PET-OMAD-S (machine-learned potential) gives PdCuAu₃ (Cm, monoclinic) a B0 of 168 GPa.
PET-OMat-S (machine-learned potential) gives VMoAs4 (Cm) a B0 of 118 GPa.
PBEsol predicts that ordered Cd₀.₂₅Zn₀.₅Hg₀.₂₅S₀.₂₅Te₀.₇₅ (Amm2, orthorhombic) has a B0 of 50 GPa.
PBEsol predicts that Ti₅NbRu₆ (Immm, orthorhombic) has a B0 of 239 GPa.
PET-OMat-S (machine-learned potential) predicts that HfIrSb (P-42m, tetragonal) has a B0 of 144 GPa.
PET-OMat-S (machine-learned potential) gives Zr4TiN5 (R-3m) a B0 of 240 GPa.
SevenNet-0 (machine-learned potential) gives Sc₃Ru₂Ni (P4/mmm, tetragonal) a B0 of 119 GPa.
PBEsol predicts that Sr₂Pt₄Si₃ (I-4m2, tetragonal) has a B0 of 121 GPa.
PET-OMat-S (machine-learned potential) predicts that Ta₃Fe₃Co₅Sn (Cm, monoclinic) has a B0 of 165 GPa.
PET-OMat-S (machine-learned potential) predicts that In₃Ga₃N₅As (Cm, monoclinic) has a B0 of 102 GPa.
PBEsol predicts that ordered Mg₀.₂₅Zn₀.₇₅Se₀.₇₅Te₀.₂₅ (P3m1, trigonal) has a B0 of 55 GPa.
PET-MAD-S 1.6 (machine-learned potential) predicts that MgPd5Al4 (P4/mmm) has a B0 of 127 GPa.
EAM (force field) predicts that Fe2Co5NiPd4 (Cm) has a B0 of 171 GPa.
PBEsol gives zincblende scandium(III) nitride a B0 of 149 GPa. As measured, ScN (Fm-3m) has a bulk modulus of 221 GPa (powder, synchrotron XRD in a diamond anvil cell to 53.9 GPa).
PET-OMat-S (machine-learned potential) gives ordered Mg₀.₅Hg₀.₂₅Zn₀.₂₅S (R3m, rhombohedral) a B0 of 56 GPa.
MACE-MPA-0 (machine-learned potential) predicts that Hf₄Ti₃N₇ (R3m, rhombohedral) has a B0 of 266 GPa.
SevenNet-0 (machine-learned potential) predicts that CaMg4NbO6 (C2/m) has a B0 of 147 GPa.
MACE-MPA-0 (machine-learned potential) gives BaTaO3 (Pm-3m) a B0 of 162 GPa.
PET-OMat-S (machine-learned potential) predicts that HfCo₆Si₆ (P6/mmm, hexagonal) has a B0 of 206 GPa.
PET-OMAD-S (machine-learned potential) gives Ca₂CuGe₂ (C2/m, monoclinic) a B0 of 58 GPa.
MACE-MPA-0 (machine-learned potential) predicts that ordered KI₀.₅Br₁.₅ (C2/m, monoclinic) has a B0 of 10 GPa.
MACE-MPA-0 (machine-learned potential) predicts that ordered K₀.₅Rb₀.₅AgO₂ (Amm2, orthorhombic) has a B0 of 31 GPa.
PBEsol gives Pd₇Cu₂ (P-31m, trigonal) a B0 of 196 GPa.
r²SCAN gives lanthanum scandium oxide (R-3, rhombohedral) a B0 of 137 GPa.
PET-MAD-S 1.6 (machine-learned potential) gives Ca₂Zn₂CuAl (Cmcm, orthorhombic) a B0 of 55 GPa.
PET-OMat-S (machine-learned potential) gives Li₁₀ZnAgCu₂ (C2, monoclinic) a B0 of 28 GPa.
GFN1-xTB (tight binding) gives ordered Sn₀.₀₆₂₅Si₀.₄₃₇₅Ge₀.₅ (P3m1, trigonal) a B0 of 75 GPa.
PET-OMAD-S (machine-learned potential) gives ordered Cs₀.₅Rb₀.₅PbBi (Imm2, orthorhombic) a B0 of 9 GPa.
PET-OMat-S (machine-learned potential) gives Mg3CdS4 (P-43m) a B0 of 54 GPa.
PET-MAD-S 1.6 (machine-learned potential) predicts that HfTi₂TaN₄ (P3m1, trigonal) has a B0 of 247 GPa.
HISS gives Zn2SiGeP3Sb (P1) a B0 of 83 GPa.
PET-OMat-S (machine-learned potential) predicts that ordered Cd₀.₄Zn₀.₆Te₀.₃S₀.₁Se₀.₆ (Pm, monoclinic) has a B0 of 46 GPa.